Task: estimate the rev-vdW-DF2 result for MoSeTe (Pm, No. 6) (remark: doubtful).
Answer: mean electron mass 0.58 m_e

Task: estimate the DFT-PBE result for β-Fe₂PO₅ (remark: doubtful).
Answer: density of states within about 0.4 eV of the Fermi level 0.257 states/eV per atom

Task: estimate the DFT-PBE result for Sn₂ZrBa₃O₉ (Cmmm, No. 65) ((001) plane strained biaxially by -0.75%).
Answer: lattice constant a 5.889 Å, lattice constant b 17.67 Å, lattice constant c 4.238 Å, density 6.662 g/cm³, mean distance to the nearest neighbour 2.254 Å and shortest distance from Ba to its first shell of neighbours 2.916 Å

Task: estimate the DFT-PBE result for Li₈S₃O (Pm3̄m, No. 221).
Answer: volume 13.6 Å³/atom

Q: What does DFT-PBE give for PbZnSSe (R3m)?
A: The energy of formation is -0.50 eV/atom.

Q: What does PBE+D3(BJ) give for AgGaS₂ (silver gallium sulfide) (P3m1, No. 156)?
A: The volume is 22.4 Å³/atom.
Experimentally, AgGaS2 (I-42d) has a volume of 21.30 Å³/atom (diffraction).

Q: What does PBE+D3(BJ) give for 1T-SnSe2 (P-3m1) (-2.25% uniaxial strain along [1-100], other dimensions held) (remark: without LO-TO splitting)?
A: The top optical phonon is 246 cm-1.

Task: estimate the DFT-PBEsol result for Ca₂K₃SbO₆ (Fddd, No. 70) (under +3.38% shear between [001] and [010]).
Answer: energy relative to the unstrained cell 2.194 meV/atom and shear stress 1.398 GPa

Task: estimate the GFN1-xTB (tight binding) result for MoWS₄ (R3m, No. 160) (under biaxial strain of +3% in the (0001) plane, other dimensions fixed) (remark: doubtful: it relaxed to a cell whose proportions differ from the given one's by over 8%).
Answer: mean electron mass 0.79 m_e

Task: estimate the GLLB-SC result for GaIn₃O₆ (R3, No. 146) ((0001) plane strained biaxially by +1.5%).
Answer: calculated smallest direct gap 3.234 eV

Q: What does DFT (r2SCAN) give for Sc₅GaN₆ (P6̄m2, No. 187)?
A: The mean electron mass is 0.56 m_e.

Q: What does rigid-ion Morse (force field) give for Si₂GeO₆ (C222, No. 21) ((100) plane strained biaxially by -2%)?
A: The volume is 14.6 Å³/atom.

Q: What does DFT (r2SCAN) give for Cd₂AsH (P4/mmm, No. 123)?
A: The bulk modulus is 68 GPa.

Q: What does DFT-PBE give for Pb₅SnC₄Ge₂ (P3m1, No. 156)?
A: The energy of formation is 1.05 eV/atom.

Task: estimate the GFN1-xTB (tight binding) result for Nb (Im-3m) (at 10 GPa).
Answer: volume 17.7 Å³/atom
As measured, Nb (Im-3m) at ambient pressure has a volume of 18.07 Å³/atom (diffraction).

Task: estimate the DFT (LDA) result for W₃NbS₇Se (Pm, No. 6).
Answer: volume 17.4 Å³/atom

Q: What does DFT (r2SCAN) give for an ultrathin sheet of InBr (indium(I) bromide)?
A: The ionization energy is 5.38 eV.

Q: What does DFT (r2SCAN) give for B2 ZnAu (Pm-3m)?
A: The volume is 15.6 Å³/atom.
Measurements on it find a volume of 15.58 Å³/atom (diffraction).

Q: What does DFT-PBEsol give for corundum-type titanium(III) oxide?
A: The energy of formation is -3.04 eV/atom.
As measured, it has a formation enthalpy of -1520 kJ/mol (α, 298 K).

Q: What does rigid-ion Morse (force field) give for Zr₂SrBaO₆ (P4/mmm, No. 123) ((001) plane strained biaxially by +1.5%)?
A: The energy relative to the unstrained cell is 8.288 meV/atom and the mean in-plane stress, positive in tension is 5.856 GPa.

Task: estimate the EAM (force field) result for Mo₆Ta (Fmmm, No. 69) (+3% strain applied along the [010] axis).
Answer: energy relative to the unstrained cell 13.08 meV/atom and uniaxial stress, positive in tension 8.847 GPa

Task: estimate the DFT-PBE result for VNbCB (R3m) (+1% uniaxial strain along [0001]).
Answer: volume 10.7 Å³/atom

Task: estimate the PBE+D3(BJ) result for CdPTe3 (C2/m) (-4.5% biaxial strain in the (001) plane).
Answer: mean in-plane stress, positive in tension -3.915 GPa

Q: What does DFT (r2SCAN) give for LiAuB2C2 (P-3m1) (remark: doubtful: it includes the strain energy of another functional's geometry)?
A: The energy of formation is -0.02 eV/atom.

Task: estimate the LAK result for AlSc₃N₄ (R3̄m, No. 166) (-1.5% strain applied along the [112̄0] axis) (remark: doubtful).
Answer: mean electron mass 0.34 m_e

Q: What does DFT (r2SCAN) give for Zr4AgCu (C2/m) (+1.5% biaxial strain in the (010) plane)?
A: The lattice constant a is 12.13 Å, the lattice constant b is 3.206 Å, the lattice constant c is 6.626 Å, the density is 7.178 g/cm³, the mean distance to the nearest neighbour is 2.931 Å and the shortest distance from Cu to its first shell of neighbours is 2.907 Å.

Q: What does DFT (LDA) give for AlSb (F-43m) (remark: without LO-TO splitting)?
A: The top optical phonon is 321 cm-1.
When AlSb (F-43m) is measured, the highest zone-centre phonon is 319 cm⁻¹ (infrared reststrahlen reflectivity).

Task: estimate the DFT-PBEsol result for InPd₂Ni₂Au₂Ge (P3m1, No. 156) (at 1.5 GPa).
Answer: lattice constant a 2.888 Å, lattice constant c 33.47 Å, density 12.53 g/cm³, mean distance to the nearest neighbour 2.576 Å, shortest distance from Pd to its first shell of neighbours 2.578 Å and longest distance from Pd to its first shell of neighbours 2.888 Å

Q: What does vdW-DF-cx give for ZrHf₂S₆ (R3̄, No. 148) (under biaxial strain of +2% in the (0001) plane, other dimensions fixed)?
A: The calculated band gap is 0.81 eV.

Q: What does WC give for Ni₃Rb₂S₄ (Fmmm, No. 69)?
A: The energy of formation is -0.82 eV/atom.

Task: estimate the MACE-MPA-0 (machine-learned potential) result for In₂O₃ (indium oxide) (R3̄, No. 148).
Answer: volume 14.1 Å³/atom
Experimentally, In2O3 (R-3c) has a volume of 12.61 Å³/atom (diffraction).

Task: estimate the DFT-PBE result for B₂HfO₅ (P2₁/c, No. 14).
Answer: mean electron mass 2.07 m_e